HSEsol gives Li4Ba3As4 in Immm a calculated direct band gap of 0.58 eV and a ρ of 4.76 g cm⁻³.
LDA against the same mixture predicts that LaNiSb in P6_3/mmc (compare: mixture) has a LDA energy relative to the mixture of competing phases of -48 meV per atom.
PBE predicts that BaMgZn in Pnma has a heat of formation of -0.15 eV/atom.
r2SCAN+rVV10 predicts that iodine heptafluoride (IF7) in Aea2 has a total magnetic moment per atom of 0.00 μB/atom.
r2SCAN+rVV10 gives Sr4Ca5 in P-3m1 a calculated band gap E_g of 0.00 eV.
PBE predicts that BiRuBr in P63/m has a ρ of 7.23 g cm⁻³, a formation energy ΔE_cp relative to the most competing phases of 307 meV per atom, an atomization energy per atom of 3.60 eV/atom and a density of states at the Fermi level of 1.01 per eV per atom.
r2SCAN gives PuPdAs in P6_3/mmc a heat of formation of -1.11 eV/atom.
r2SCAN+U predicts that Na2Ac2V3O10 in I4/mmm has a ρ of 6.43 g cm⁻³ and a formation energy ΔE_cp relative to the most competing phases of 18 meV per atom.
r2SCAN predicts that HgAs in Pbca has an atomic volume of 26.4 Å^3/atom.
r2SCAN+rVV10 gives Fe4GeTe2 in R-3m (remark: the magnetic order is undecided) a maximum local magnetic moment of 3.02 μ_B, a saturation magnetic polarisation J_s of 0.00 T, a magnitude of the spin polarisation P at the Fermi energy of 0.0 % and a ferromagnetic stabilization energy relative to the lowest competing magnetic order of -1.8 meV per magnetic atom.
PBEsol+DMFT at 600 K with a fixed double counting, paramagnetic gives Ti4MnSi3 in I4/mcm (double counting: fixed, kelvin: 600) a DMFT bandgap E_g in the PM phase of 0.0 eV, an effective mass enhancement from dynamical mean-field theory of 1.7, a γ_DMFT per f.u. of 32.9 mJ/(mol K²), a largest dynamically screened local magnetic moment along a single axis in the paramagnetic phase (DMFT) of 1.4 μ_B and a max. local √⟨m_z²⟩ (DMFT) of 2.40 μ_B.
PBE gives TaBeB in P63/mmc a ρ of 11.14 g cm⁻³, a formation energy ΔE_cp relative to the most competing phases of 16 meV per atom, an atomization energy per atom of 6.71 eV/atom and a density of states at the Fermi level of 0.09 per eV per atom.
r2SCAN predicts that Pt5Cu4Sb in P-1 has a degree of current spin polarization (negative when minority-spin dominated) of 0.0 %.
HSE06 predicts that BiSb(BO3)2 in P1 has a calculated band gap E_g of 4.71 eV.
HSE06 predicts that CoMnS2 in R-3m has a calculated band gap E_g of 2.31 eV.
r2SCAN predicts that NaNi2S2 in I4/mmm has a heat of formation of -0.65 eV/atom.
r2SCAN predicts that CsAgO2 in Cmcm has a ρ of 4.68 g cm⁻³, a formation energy ΔE_cp relative to the most competing phases of -38 meV per atom and an atomization energy per atom of 3.07 eV/atom.
r2SCAN gives Ho6Lu2N7 in Fm-3m a heat of formation of -1.87 eV/atom.
r2SCAN gives Cs2ThBr6 in Fm-3m a total magnetic moment per atom of 0.00 μB/atom.
r2SCAN gives NaCrTiO4 in P2_1/m an incompressibility of 88 GPa.
r2SCAN predicts that Ca5Si2N6 in C2/m has an atomic volume of 14.9 Å^3/atom.
r2SCAN+rVV10 gives CsRb2Au3Bi2 in R3m a ρ of 7.84 g cm⁻³, a formation energy ΔE_cp relative to the most competing phases of 29 meV per atom and an atomization energy per atom of 2.78 eV/atom.
r2SCAN gives ThVB4 in Cmmm an incompressibility of 210 GPa.
r2SCAN predicts that LiN2 in P6_3/mmc has an atomic volume of 9.4 Å^3/atom.
r2SCAN gives TbRhBi in P-62m an atomic volume of 22.2 Å^3/atom.
r2SCAN+U gives vanadium(III) fluoride (VF3) in Pnma an atomic volume of 12.8 Å^3/atom. Measurements on VF3 (R-3c) find a volume of 12.95 Å³/atom (diffraction).
r2SCAN gives Ba4In2O5Cl4 in P4/mmm an atomic volume of 21.0 Å^3/atom.
PBEsol gives Na3Ca(SO4)2F in Fmm2 a ρ of 2.69 g cm⁻³.
r2SCAN+rVV10 gives InTh2Te6 in Immm a total magnetic moment per atom of 0.00 μB/atom.
r2SCAN+U predicts that cotunnite-type MnF2 in Pnma has a heat of formation of -2.90 eV/atom. Experiment gives MnF2 (P42/mnm) a formation enthalpy of -190 kcal/mol (298 K).
r2SCAN gives NaSbTe2 in R-3m a ρ of 5.24 g cm⁻³, a formation energy ΔE_cp relative to the most competing phases of -27 meV per atom and an atomization energy per atom of 2.58 eV/atom. In experiments on NaSbTe2 (cubic, Fm-3m), the density is 5.24 g/cm³ (X-ray density, metastable, quenched).
r2SCAN+U+rVV10 predicts that LiTiCl3 in R3c has a maximum local magnetic moment of 1.58 μ_B, a saturation magnetic polarisation J_s of 0.23 T and a ferromagnetic stabilization energy relative to the lowest competing magnetic order of 3 meV per magnetic atom.